Computed values

Calculations on Sc3In2Ga2N7 [R3m, rhombohedral] with PET-MAD-S 1.6 (machine-learned potential) yield a second-order elastic constant C44 of 91.58 GPa and a νH of 0.292.
Calculations on NbC [P-6m2] with SevenNet-l3i5 (machine-learned potential) yield a second-order elastic constant C44 of 111.8 GPa and a νH of 0.303. Experiment gives NbC (Fm-3m) a Poisson's ratio of 0.22 (experiment of Brown et al. 1966).